Calculated properties

formula & space group & case & method & remark & top optical phonon [cm-1] & observed \\
\hline
tetragonal YOCl & P4/nmm & +2.25% shear strain between [001] and [100] & GGA-PBE & without LO-TO splitting & 505 & - \\
NbS2 & - & sheet & revPBE & without LO-TO splitting & 373 & - \\
ZrN & P6$_3$/mmc & - & GGA-PBE & without LO-TO splitting & 621 & - \\
GaSc$_3$YN$_5$ & Cm & - & PET-OMAD-S (machine-learned potential) & without LO-TO splitting & 623 & - \\
Ir$_2$CrMnLaAs$_{12}$ & P$\bar{1}$ & - & SevenNet-0 (machine-learned potential) & without LO-TO splitting & 254 & - \\
ScInGa2O6 & R3 & +2.4% biaxial strain in the (0001) plane, other dimensions held & GGA-PBE & without LO-TO splitting & 573 & - \\
HfS$_2$ & P4$_2$/nmc & - & GGA-PBE & without LO-TO splitting & 375 & HfS2 (1T, P-3m1): highest zone-centre phonon 337.4 cm⁻¹ (single crystal, 300 K, Raman scattering) \\
Na$_3$PO$_4$ & I$\bar{4}$2m & - & GGA-PBE & without LO-TO splitting & 956 & - \\